Calculated properties

Compound, Symmetry, System, Method, Cell volume per atom [A^3/atom], expt.
Pd3In2, P-3m1, -, DFT-PBEsol, 18, -
ZnCoSr3O6, R-3c, ISPIN = 1, DFT-PBEsol, 13, "ZnCoSr3O6 (R-3c): volume 13.04 Å³/atom (295 K, diffraction)"